C4 Ge1 Hf1 Ti2 in P3m1 | PBEsol (remark: without LO-TO splitting) | top zone-centre optical mode: 707 cm^-1
Al3 As3 Ga2 Sb2 in Imm2, -1.5% biaxial strain parallel to (001) | r2SCAN | mean atomic volume: 25 Å³ per atom
S (sulfur) in Cmcm | PET-OMat-S+D3(BJ) (machine-learned potential) (remark: without LO-TO splitting) | top zone-centre optical mode: 730 cm^-1; vs experiment: S (orthorhombic (rhombic), Fddd): highest zone-centre phonon = 473 cm⁻¹ (polycrystal, 300 K, Raman-active Ag internal mode, Raman scattering)
Pb2SeTe in R-3m | AK13 | calculated minimum direct band gap: 1.513 eV; vs experiment: PbSe0.5Te0.5 (alloy, Fm-3m): band gap = 0.3 eV (300 K, optical gap)
Nb1 Ta2 V1 in Fm-3m, in the NbVMo2 lattice | rev-vdW-DF2 | average DOS within approximately ±0.2 eV of the Fermi level: 1.425 states/eV per atom | average Fermi velocity: 4.942 10⁵ m/s
Br1 Ca2 H2 I1 in P4mm, in the Sr2H2BrI lattice | HSE06 | calculated Eg: 4.2 eV
Hf1 Mo2 N4 Nb1 in P2/m | PBEsol | incompressibility: 334 GPa
SrCO3 in R3m, +0.75% uniaxial strain along [0001] | r2SCAN (remark: without LO-TO splitting) | top zone-centre optical mode: 1437 cm^-1; vs experiment: unstrained SrCO3 (Pnma): highest zone-centre phonon = 1546 cm⁻¹ (298 K, Raman spectroscopy)
Ag2HgSiS4 in I-42m | r2SCAN | lowest optical phonon frequency at Γ (imaginary shown as negative): 22.90 cm^-1
Al1 Ni2 Y1 in P63/mmc | MS-B86bl | average DOS within approximately ±0.2 eV of the Fermi level: 0.571 states/eV per atom
I6 Na2 Te1 in P-31m, in the Ag2TeI6 lattice | rVV10 | calculated minimum direct band gap: 1.516 eV
MoSn2 in I4/mcm | LDA | average DOS within approximately ±0.4 eV of the Fermi level: 0.443 states/eV per atom